DFT results

Q: What does r²SCAN give for CuMnGaSe3 (Cm)?
A: The maximum local moment m_max is 4.23 Bohr magnetons, the spontaneous magnetization is 0.00 T and the energy of the lowest non-ferromagnetic order relative to the ferromagnetic state is -49 meV per magnetic atom.

Task: estimate the r²SCAN result for Mn2LiGe (Fm-3m, no. 225).
Answer: maximum local moment m_max 3.69 Bohr magnetons, spontaneous magnetization 0.00 T, spin polarization ratio at the Fermi energy (absolute value) 0.0 % and energy of the lowest non-ferromagnetic order relative to the ferromagnetic state -113.2 meV per magnetic atom

Q: What does r²SCAN+rVV10 give for Th2Y3P4 (P-3m1, no. 164) (remark: the magnetic order is undecided)?
A: The maximum local moment m_max is 0.19 Bohr magnetons, the spontaneous magnetization is 0.07 T, the spin polarization ratio at the Fermi energy (absolute value) is 38 % and the energy of the lowest non-ferromagnetic order relative to the ferromagnetic state is 1.3 meV per magnetic atom.

Task: estimate the r²SCAN+U result for CeIBr2 (Cmcm, no. 63) (remark: the magnetic order is undecided).
Answer: maximum local moment m_max 1.01 Bohr magnetons, spontaneous magnetization 0.08 T and energy of the lowest non-ferromagnetic order relative to the ferromagnetic state 0.0 meV per magnetic atom

Task: estimate the r²SCAN result for Tm2In (I4/mcm) (remark: 4f moments left out).
Answer: maximum local moment m_max 0.19 Bohr magnetons, spontaneous magnetization 0.13 T, spin polarization ratio at the Fermi energy (absolute value) 7 % and energy of the lowest non-ferromagnetic order relative to the ferromagnetic state 29 meV per magnetic atom

Task: estimate the r²SCAN+rVV10 result for MnMoO4 (C2/m).
Answer: maximum local moment m_max 2.98 Bohr magnetons, spontaneous magnetization 0.00 T, spin polarization ratio at the Fermi energy (absolute value) 0.0 % and energy of the lowest non-ferromagnetic order relative to the ferromagnetic state -82 meV per magnetic atom

Q: What does r²SCAN give for CuO (I41/acd, no. 142)?
A: The maximum local moment m_max is 0.57 Bohr magnetons, the spontaneous magnetization is 0.00 T and the energy of the lowest non-ferromagnetic order relative to the ferromagnetic state is -99.8 meV per magnetic atom.
As measured, CuO (C2/c) has an ordered moment of 0.68 μB (for Cu, roughly, at a low temperature).

Q: What does r²SCAN give for Cr2Ba2N5 (R-3m, no. 166) (remark: the magnetic order is undecided)?
A: The maximum local moment m_max is 0.27 Bohr magnetons, the spontaneous magnetization is 0.05 T, the spin polarization ratio at the Fermi energy (absolute value) is 23 % and the energy of the lowest non-ferromagnetic order relative to the ferromagnetic state is 0.0 meV per magnetic atom.

Q: What does r²SCAN+U+rVV10 give for InMnCaO4 (C2, no. 5)?
A: The maximum local moment m_max is 3.31 Bohr magnetons, the spontaneous magnetization is 0.00 T and the energy of the lowest non-ferromagnetic order relative to the ferromagnetic state is -4 meV per magnetic atom.

Task: estimate the r²SCAN result for Fe2Ga3 (P4/m).
Answer: maximum local moment m_max 2.05 Bohr magnetons, spontaneous magnetization 0.67 T, spin polarization ratio at the Fermi energy (absolute value) 15 % and energy of the lowest non-ferromagnetic order relative to the ferromagnetic state 7.3 meV per magnetic atom

Task: estimate the r²SCAN+U result for OsNiK2O6 (Fm-3m, no. 225).
Answer: maximum local moment m_max 1.74 Bohr magnetons, spontaneous magnetization 0.00 T and energy of the lowest non-ferromagnetic order relative to the ferromagnetic state -24 meV per magnetic atom

Task: estimate the r²SCAN+rVV10 result for ReSnF8 (P4/mmm, no. 123).
Answer: maximum local moment m_max 1.34 Bohr magnetons, spontaneous magnetization 0.00 T and energy of the lowest non-ferromagnetic order relative to the ferromagnetic state -155 meV per magnetic atom

Task: estimate the r²SCAN+rVV10 result for PdTcBr6 (R3).
Answer: maximum local moment m_max 2.10 Bohr magnetons and spontaneous magnetization 0.05 T

Q: What does r²SCAN+U give for BaFe2O6 (P-31m)?
A: The maximum local moment m_max is 2.66 Bohr magnetons, the spontaneous magnetization is 0.00 T and the energy of the lowest non-ferromagnetic order relative to the ferromagnetic state is -104 meV per magnetic atom.

Task: estimate the r²SCAN result for Ni7Co2Ca3 (R-3m, no. 166).
Answer: maximum local moment m_max 1.96 Bohr magnetons, spontaneous magnetization 0.41 T, spin polarization ratio at the Fermi energy (absolute value) 36 % and energy of the lowest non-ferromagnetic order relative to the ferromagnetic state 15 meV per magnetic atom

Q: What does GGA-PBE give for La4SrAs2Te (I4/mcm, no. 140)?
A: The maximum local moment m_max is 0.11 Bohr magnetons, the spontaneous magnetization is 0.06 T, the spin polarization ratio at the Fermi energy (absolute value) is 2 % and the energy of the lowest non-ferromagnetic order relative to the ferromagnetic state is 0.8 meV per magnetic atom.

Task: estimate the r²SCAN+U result for V3Fe4O13 (R3m, no. 160).
Answer: maximum local moment m_max 3.77 Bohr magnetons and spontaneous magnetization 0.04 T

Q: What does r²SCAN+U give for TcWCl7 (C2/m, no. 12)?
A: The maximum local moment m_max is 1.90 Bohr magnetons and the spontaneous magnetization is 0.00 T.

Q: What does r²SCAN+U give for Fe4K3O8 (P-4, no. 81)?
A: The maximum local moment m_max is 3.65 Bohr magnetons, the spontaneous magnetization is 0.05 T and the energy of the lowest non-ferromagnetic order relative to the ferromagnetic state is -237 meV per magnetic atom.

Task: estimate the r²SCAN result for Pb2NiIrO6 (C2/m).
Answer: maximum local moment m_max 1.62 Bohr magnetons, spontaneous magnetization 0.00 T, spin polarization ratio at the Fermi energy (absolute value) 0.0 % and energy of the lowest non-ferromagnetic order relative to the ferromagnetic state -36 meV per magnetic atom

Q: What does optB86b-vdW give for CdAgTi2 (P4/mmm, no. 123) (remark: the magnetic order is undecided)?
A: The maximum local moment m_max is 0.09 Bohr magnetons, the spontaneous magnetization is 0.04 T, the spin polarization ratio at the Fermi energy (absolute value) is 3 % and the energy of the lowest non-ferromagnetic order relative to the ferromagnetic state is 0.0 meV per magnetic atom.

Task: estimate the r²SCAN result for AlHgSc2 (Fm-3m, no. 225).
Answer: maximum local moment m_max 0.07 Bohr magnetons, spontaneous magnetization 0.03 T, spin polarization ratio at the Fermi energy (absolute value) 16 % and energy of the lowest non-ferromagnetic order relative to the ferromagnetic state 0.0 meV per magnetic atom

Task: estimate the r²SCAN+U result for FeSbOF5 (Imma).
Answer: maximum local moment m_max 3.39 Bohr magnetons, spontaneous magnetization 0.00 T and energy of the lowest non-ferromagnetic order relative to the ferromagnetic state -21 meV per magnetic atom

Task: estimate the r²SCAN result for MnPtP (Pnma).
Answer: maximum local moment m_max 3.94 Bohr magnetons, spontaneous magnetization 1.05 T, spin polarization ratio at the Fermi energy (absolute value) 77 % and energy of the lowest non-ferromagnetic order relative to the ferromagnetic state 37 meV per magnetic atom